Calculated properties

monoclinic RuAsSe (P2<sub>1</sub>/c)
functional: r2SCAN+rVV10
crystal density: 8.06 g/cc
energy above the convex hull of competing phases: 58 meV/atom
cohesion energy: 4.64 eV per atom
experiment: density 8.11 g/cm³ (arsenopyrite type, 298 K, X-ray density)

orthorhombic AlGaMgO<sub>4</sub> (Imma)
functional: HSE06
computed minimum direct band gap: 5.81 eV

MnP-type iridium monosilicide (Pnma), (010) face
functional: r2SCAN+rVV10
vacuum work function: 4.99 eV
experiment: IrSi (Pnma): work function 5.08 eV (photoemission in UHV)

orthorhombic Mo<sub>8</sub>In<sub>15</sub>BiO<sub>48</sub> (Cmm2)
functional: HSE06
computed band gap E<sub>g</sub>: 1.94 eV